Computed values

crystal; symmetry; system; method; remark; result; experiment
ZrTiN2; R-3m; -3.6% uniaxial strain along [11-20], other dimensions held; DFT (PBE); -; "average nearest-neighbour interatomic distance 2.149 Å; d_min(N–first shell) 2.120 Å; maximum distance from N to its first-shell neighbors 2.264 Å"; -
hexagonal BaMn₃Ni₆P₅; No. 194; -; DFT (PBE); -; "cell length a 6.820 Å; cell parameter along the c axis 9.948 Å"; -
orthorhombic NbWTi₂O₈; No. 44; -; revPBE; -; calculated bandgap energy 0.00 eV; -
tetragonal PrBi₂O₄I; No. 123; -; DFT (r2SCAN); -; "electronic density of states near the Fermi level (within about 0.2 eV) 0.120 states/eV per atom; spin polarisation in the vicinity of the Fermi level 83.94 %; maximum atom-resolved spin moment 1.887 Bohr magnetons"; -
orthorhombic Ba₂OI₂; No. 65; -2% axial strain in the [010] direction; DFT (PBE); -; "maximum distance from Ba to its first-shell neighbors 2.621 Å; mean strain normal to the load axis 0.550 %"; -
trigonal Pb₃S₂Se; No. 164; -; WC; -; ΔEf -0.67 eV per atom; -
monoclinic CrTiRu₂O₈; No. 10; -; DFT (PBEsol); doubtful; "D_calc 5.945 g/cm3; average nearest-neighbour interatomic distance 1.907 Å; cell length a 4.637 Å; lattice parameter b 2.801 Å; cell parameter along the c axis 9.249 Å; conventional unit cell angle β 91.12 deg"; -
orthorhombic Sr₂Tl₂NP; No. 47; under an applied pressure of 2 GPa; DFT (r2SCAN); -; "maximum distance from Sr to its first-shell neighbors 3.263 Å; ΔV/V -4.872 %"; -
rhombohedral RuNiSi₄; No. 166; under an applied pressure of 3 GPa; WC; -; electronic density of states near the Fermi level (within about 0.2 eV) 0.342 states/eV per atom; -
rhombohedral La₂YAlO₆; No. 148; -; revTPSS; doubtful: it includes the strain energy of another functional's geometry; ΔEf -3.38 eV per atom; -
orthorhombic BaPbTi₂O₆; No. 38; -; GW (G₀W₀@PBE); -; calculated lowest direct bandgap 3.611 eV; -
cubic TiAl₃N₄; No. 215; -; LAK; -; electronic density of states near the Fermi level (within about 0.2 eV) 0.539 states/eV per atom; -
trigonal Cu₃Se₂Te; No. 156; under biaxial strain of +3% in the (0001) plane; DFT (PBE); -; calculated bandgap energy 0.00 eV; -
monoclinic Fe₂BiSb₂O₇; No. 4; -; DFT (r2SCAN); -; calculated lowest unoccupied minus highest occupied band energy on the Brillouin-zone sampling grid (can exceed the band gap, 0 if smaller than 0.1 eV) 0.00 eV; -
monoclinic Sn₃PtSe₈; No. 12; under biaxial strain of +0.5% in the (001) plane; rev-vdW-DF2; -; "maximum distance from Pt to its first-shell neighbors 2.539 Å; out-of-plane strain normal to (001) -0.236 %"; -
trigonal GaAl₂N₃; No. 156; P3m1 chemical order, 17% hetero-pairs; r2SCAN+rVV10; doubtful: it includes the strain energy of another functional's geometry; ΔEf -1.40 eV per atom; -
hexagonal Ta₆AlSiC₄; No. 187; -; DFT (PBE); -; "cell length a 3.124 Å; cell parameter along the c axis 18.71 Å; D_calc 12.48 g/cm3; average nearest-neighbour interatomic distance 2.297 Å"; -
cubic TiCo; No. 221; -; DFT (PBEsol); doubtful; net magnetization 0.34 μ_B/atom; -
orthorhombic HfTiB₂; No. 26; -; DFT (PBEsol); -; electronic density of states near the Fermi level (within about 0.2 eV) 0.502 states/eV per atom; -
tetragonal Sr₂TiZrO₆; No. 87; -; SevenNet-l3i5 (machine-learned potential); -; volume 13.3 A^3/atom; -
tetragonal InPS₄; No. 82; -; DFT (PBE); -; volume 26.1 A^3/atom; volume = 23.87 Å³/atom (diffraction)
orthorhombic SRO; No. 74; under biaxial strain of -1.5% in the (001) plane; CHGNet 0.3.0 (machine-learned potential); -; volume 12.4 A^3/atom; unstrained SrRuO3 (Pnma): volume = 12.08 Å³/atom (diffraction)
tetragonal Fe₇CoNi₆; No. 123; -1.2% axial strain in the [001] direction; MEAM (force field); -; volume 11.4 A^3/atom; -
CdHgS2; P3m1; +2.4% biaxial strain in the (10-10) plane, other dimensions held; PET-MAD-S 1.6 (machine-learned potential); -; frequency of the lowest Γ-point optical mode (negative values denote imaginary frequencies) 34.39 cm^-1; -
trigonal Hg₆S₂Se₃Te; No. 156; cell parameters taken from Cd₆S₂Se₃Te; PET-MAD-S 1.6 (machine-learned potential); -; "C44 9.58 GPa; polycrystalline Poisson's ratio ν (Hill average) 0.395; longitudinal acoustic velocity (polycrystalline average) 2.982 km/s; transverse acoustic velocity vT in polycrystalline form 1.243 km/s; Debye temperature (elastic) 136.9 K"; -
cubic Ni₃Au; No. 225; -; DFT (PBEsol); -; ΔEf 0.15 eV per atom; -
cubic Laves phase Al₂La; No. 227; -; DFT (PBEsol); -; volume 21.8 A^3/atom; -
trigonal PbSiC₂; No. 156; -1.5% biaxial strain parallel to (10-10), zero out-of-plane strain; DFT (PBE); without LO-TO splitting; highest optical phonon frequency at Γ 812 cm^-1; -
WNbS₄; -; 2D slab; DFT (PBE); -; work function 5.91 eV; -
tetragonal Ba₂ZrHfO₆; No. 123; -; vdW-DF-C09; -; volume 14.6 A^3/atom; -
ScYAlN3; I4mm; -; GW (G₀W₀@PBEsol); -; calculated lowest direct bandgap 1.329 eV; -
tetragonal K₂TaNbO₆; No. 123; +2.4% [100]/[001] shear strain; DFT (PBEsol); -; "average nearest-neighbour interatomic distance 2.150 Å; d_min(Ta–first shell) 1.994 Å; maximum distance from Ta to its first-shell neighbors 1.997 Å"; -